hexagonal cadmium(II) telluride
functional: DFT-LDA
remark: without LO-TO splitting
highest-frequency Γ mode without LO–TO splitting: 151 1/cm
experiment: CdTe (F-43m): highest zone-centre phonon = 141 cm⁻¹ (Raman scattering)

Li2MnO2 (space group Immm)
functional: r2SCAN meta-GGA
remark: not the ground state; doubtful: the run may have ended in a false, metastable or unconverged electronic or spin state
lowest zone-centre optic mode frequency (negative when imaginary): 270.9 1/cm